{"compound": "monoclinic NbW4S8Se2", "space_group": "Cm", "system": "neutral vacant tungsten site (next to 4 S and 2 Se), 30 atoms per supercell", "method": "rVV10", "density of states within about 0.4 eV of the Fermi level [states/eV per atom]": 0.390}
{"compound": "monoclinic Ti4MoBi", "space_group": "C2/m", "system": "(010) surface plane, t_film = 6.8 Å", "method": "r2SCAN", "work function [eV]": 3.42}
{"compound": "monoclinic Mo2N3", "space_group": "Cm", "system": "(010) surface plane, t_film = 12.8 Å", "method": "r2SCAN", "mean distance to the nearest neighbour [Å]": 2.002, "distance between the film's outermost nuclei [Å]": 11.44, "shortest distance between two atoms [Å]": 1.887}
{"compound": "hexagonal Mg3BN3", "space_group": "P6_3/m", "system": "neutral boron antisite on the nitrogen site, 28-atom cell, chemical potentials of the pure elements", "method": "r2SCAN", "formation energy [eV]": 5.76}
{"compound": "monoclinic Ca3Zn2Si4", "space_group": "C2/m", "method": "PBEsol", "bulk modulus [GPa]": 64}
{"compound": "TlCdF2Cl", "space_group": "P4mm", "system": "neutral H interstitial, 30-atom cell", "method": "vdW-DF2", "theoretical widest gap near the Fermi level [eV]": 2.261, "theoretical gap between filled and empty levels [eV]": 0.000}
{"compound": "monoclinic BiGaO3", "space_group": "Cm", "system": "neutral vacant bismuth site, 30 atoms per supercell", "method": "rMS-RPBEl", "theoretical widest gap near the Fermi level [eV]": 2.507, "theoretical gap between filled and empty levels [eV]": 0.318}
{"compound": "tetragonal CsK2InBr4", "space_group": "I4/mmm", "method": "HSEsol", "theoretical band gap [eV]": 3.13}
{"compound": "orthorhombic BaLaAgS3", "space_group": "Cmcm", "system": "bismuth substituting for sulfur (5-fold site), sublattice concentration 1/18", "method": "r2SCAN+D3(BJ)-ATM", "net spin moment of the cell [μB]": 1, "largest spin moment on one atom [μB]": 0.309}
{"compound": "tetragonal Mg4CuGa", "space_group": "I422", "system": "indium substituting for magnesium, sublattice concentration 1/16", "method": "r2SCAN", "substitution energy [eV]": -0.09}
{"compound": "tetragonal Cs2TeCl4Br2", "space_group": "I4/mmm", "system": "(100) surface plane, t_film = 11.3 Å", "method": "HSEsol", "ionization potential [eV]": 6.80}
{"compound": "Mg3PdZn", "system": "(110)-oriented film, ~9 Å thick, indexed on the ordered crystal's axes, outermost Mg replaced by Al", "method": "PBEsol", "density of states within about 0.2 eV of the Fermi level [states/eV per atom]": 0.353}
{"compound": "orthorhombic Cd4ZnS4Se", "space_group": "Imm2", "method": "HSE06", "volume [Å³ per atom]": 24.9}
{"compound": "trigonal InGaPSb", "space_group": "P3m1", "system": "(11-20) surface plane, t_film = 4.2 Å", "method": "r2SCAN", "ionization potential [eV]": 5.44}
{"compound": "monoclinic Y6PSe3S2", "space_group": "C2/m", "system": "(010) surface plane, t_film = 17.7 Å", "method": "LDA", "theoretical band gap [eV]": 0.00}
{"compound": "HfZr4TiN6", "space_group": "P3m1", "method": "r2SCAN", "density of states within about 0.4 eV of the Fermi level [states/eV per atom]": 0.334}
{"compound": "orthorhombic CaTiO3", "space_group": "Pnma", "system": "lead substituting for titanium, sublattice concentration 1/8", "method": "r2SCAN+rVV10", "substitution energy [eV]": 8.16}
{"compound": "cubic TiV2Mo", "space_group": "Fm-3m", "system": "(110) surface plane, t_film = 6.5 Å", "method": "r2SCAN", "work function [eV]": 4.64}
{"compound": "hexagonal Ta2Fe3Ga", "space_group": "P6_3/mmc", "system": "(10-10) surface plane, t_film = 4.2 Å", "method": "PBEsol+DMFT", "largest lasting moment of a d shell in the paramagnet [μB]": 2.258, "largest instantaneous moment of a d shell [μB]": 2.548, "mass enhancement of the quasiparticles": 2.907}
{"compound": "orthorhombic SiSe2", "system": "copper substituting for silicon, sublattice concentration 1/12", "method": "DD-RSH-CAM", "remark": "doubtful", "theoretical widest gap near the Fermi level [eV]": 1.534, "experimental value": "undoped SiSe2 (phase not stated): band gap 2.4 eV"}
{"compound": "Si3C", "space_group": "P-6m2", "system": "(11-20) surface, 8.5 Å film", "method": "Tersoff (force field)", "surface energy [J/m²]": 1.05}
{"compound": "monoclinic InMnF3", "space_group": "C2/m", "method": "PBEsol", "remark": "not the ground state; doubtful: it relaxed to a cell whose proportions differ from the given one's by over 8%", "mean electron effective mass [electron masses]": 0.53}
{"compound": "monoclinic HfSn3S2Se6", "space_group": "Pm", "system": "arsenic substituting for sulfur (next to 1 Hf and 2 Sn), sublattice concentration 1/4", "method": "rVV10", "remark": "doubtful: it relaxed to a cell whose proportions differ from the given one's by over 8%", "substitution energy [eV]": 1.70}
{"compound": "Ta4WRu", "space_group": "P4/mmm", "method": "r2SCAN", "volume [Å³ per atom]": 16.8}
{"compound": "kesterite-type Cu2ZnSnS4", "system": "sodium substituting for copper (site 2 of 2), sublattice concentration 1/8", "method": "PET-OMat-S (machine-learned potential)", "substitution energy [eV]": -1.00}
{"compound": "monoclinic Ta2WMo8", "space_group": "C2/m", "system": "(001) surface plane, t_film = 13.6 Å", "method": "r2SCAN+SOC", "remark": "doubtful: it includes the strain energy of another functional's geometry", "surface energy [J/m²]": 3.55}
{"compound": "HfO2", "space_group": "Pca21", "system": "Y substituting for Hf, 12.5% Y", "method": "AM05", "net spin moment of the cell [μB]": 0.973, "largest spin moment on one atom [μB]": 0.153}
{"compound": "orthorhombic CsPbBr3", "space_group": "Cmcm", "system": "(100) surface plane, t_film = 6.7 Å", "method": "LDA", "ionization potential [eV]": 4.66, "experimental value": "CsPbBr3 (orthorhombic perovskite, Pnma): ionisation energy 5.61 eV (film, UPS)"}
{"compound": "CoPdNi2", "space_group": "P3m1", "system": "(11-20) surface, 7.7 Å film", "method": "HISS", "work function [eV]": 4.43}
{"compound": "trigonal Ba2Sr3Nb4O15", "space_group": "P3m1", "method": "HSE06", "density [g/cm³]": 5.815, "mean distance to the nearest neighbour [Å]": 2.060, "lattice constant a [Å]": 5.709, "lattice constant c [Å]": 11.63, "mean distance from Ba to its 12 nearest neighbours [Å]": 2.872, "mean distance from Sr to its 12 nearest neighbours [Å]": 2.867}
{"compound": "orthorhombic La2CuSn6", "space_group": "Amm2", "system": "(010) surface plane, t_film = 4.5 Å", "method": "HISS", "remark": "doubtful", "density of states within about 0.2 eV of the Fermi level [states/eV per atom]": 0.482}
{"compound": "orthorhombic Ca2Zn3Ga4Sn", "space_group": "C222", "system": "indium substituting for zinc (8-fold site), sublattice concentration 1/9", "method": "r2SCAN", "lattice constant a [Å]": 6.028, "lattice constant b [Å]": 6.080, "lattice constant c [Å]": 11.17, "mean distance from the doped site to its 8 nearest neighbours [Å]": 2.959, "change in volume per atom [%]": 2.618}